{"formula": "Ag2 Ni1 S4 Sn1", "sg": "Fmm2", "xc": "HSE06", "mean atomic volume [A^3/atom]": 22.9}
{"formula": "Pt7Al", "sg": "Fm-3m", "xc": "r2SCAN+rVV10", "mean atomic volume [A^3/atom]": 15.0}
{"formula": "Ag2 Ba1 Mg1", "sg": "R-3m", "xc": "r2SCAN+rVV10+SOC", "mean atomic volume [A^3/atom]": 28.0}
{"formula": "perovskite LaLuO3", "case": "+1% uniaxial strain along [100]", "xc": "PBEsol", "mean atomic volume [A^3/atom]": 14.4}
{"formula": "Se5 Sn1 Zn4", "sg": "Imm2", "case": "-0.5% biaxial strain in the (001) plane", "xc": "PET-OMat-S (machine-learned potential)", "mean atomic volume [A^3/atom]": 26.0}
{"formula": "ordered Mg0.25Cd0.5Zn0.25Se", "sg": "Pm", "case": "at 1 GPa", "xc": "LDA", "mean atomic volume [A^3/atom]": 25.2}
{"formula": "Ca2 F2 Se1", "sg": "I4/mmm", "xc": "PET-MAD-S 1.6+D3(BJ) (machine-learned potential)", "mean atomic volume [A^3/atom]": 17.4}
{"formula": "Cu1 In1 Sc1", "sg": "P63/mmc", "xc": "SCAN+rVV10", "mean atomic volume [A^3/atom]": 18.3}
{"formula": "TaNb3C3", "sg": "R3m", "xc": "MS0", "mean atomic volume [A^3/atom]": 12.3}
{"formula": "Cd1 Ga3 Rh2", "sg": "Fmmm", "xc": "HSE06", "mean atomic volume [A^3/atom]": 17.9}
{"formula": "In2 N6 Sc3 Y1", "sg": "P2/m", "xc": "PBEsol", "mean atomic volume [A^3/atom]": 12.2}
{"formula": "Br3 I3 Li2 Te1", "sg": "Cm", "xc": "r2SCAN+D3(BJ)", "mean atomic volume [A^3/atom]": 31.8}
{"formula": "L12 TiRh3", "xc": "PET-OMAD-S (machine-learned potential)", "mean atomic volume [A^3/atom]": 13.7, "observed": "volume = 13.96 Å³/atom (diffraction)"}
{"formula": "CaLaMg4As4", "sg": "C2/m", "xc": "r2SCAN", "mean atomic volume [A^3/atom]": 23.7}
{"formula": "Cu3 S2 Ta1 Te2", "sg": "Cmm2", "xc": "PBEsol", "mean atomic volume [A^3/atom]": 22.6}
{"formula": "Ag2 B1 O4 Sc1", "sg": "I-4", "xc": "r2SCAN", "mean atomic volume [A^3/atom]": 12.1}
{"formula": "Li3 Se4 Ta1", "sg": "P-43m", "xc": "HSE06", "mean atomic volume [A^3/atom]": 31.1}
{"formula": "Pt1 S1 Se5 Sn2", "sg": "P3m1", "case": "at 2 GPa", "xc": "r2SCAN+rVV10", "mean atomic volume [A^3/atom]": 22.7}
{"formula": "B2 Hf1 Nb1", "sg": "Amm2", "xc": "PBEsol", "mean atomic volume [A^3/atom]": 11.9}
{"formula": "H1 S1 Y1", "sg": "P63/mmc", "case": "+2% biaxial strain in the (11-20) plane", "xc": "r2SCAN", "mean atomic volume [A^3/atom]": 15.7}
{"formula": "Co1 Si1", "sg": "Pnma", "case": "+2.4% biaxial strain in the (001) plane", "xc": "SG4", "mean atomic volume [A^3/atom]": 11.5}
{"formula": "CuPt-ordered InAlP2", "sg": "R3m", "case": "at 1.5 GPa", "xc": "PBEsol+D3(BJ)", "mean atomic volume [A^3/atom]": 22.2}
{"formula": "Bi1 Ca2 Rb2 Sb1", "sg": "P4mm", "xc": "HSE06", "mean atomic volume [A^3/atom]": 42.3}
{"formula": "Ac4 N2 S3", "sg": "C2/m", "xc": "PBEsol", "mean atomic volume [A^3/atom]": 27.2}